Calculated properties

defect chalcopyrite Ga2ZnSe4 was studied in G0W0 from r2SCAN (with r2SCAN's spin-orbit coupling added), where its calculated smallest direct gap from G0W0 with spin-orbit coupling equals 2.81 eV and its calculated G₀W₀+SOC gap difference Eg(direct) − Eg(fundamental) equals 0.00 eV.
cubic Rh3Ce [Pm-3m, #221] was studied in r2SCAN meta-GGA, where its volume per atom equals 16.4 Å³ per atom. As measured, it has a volume of 16.28 Å³/atom (diffraction).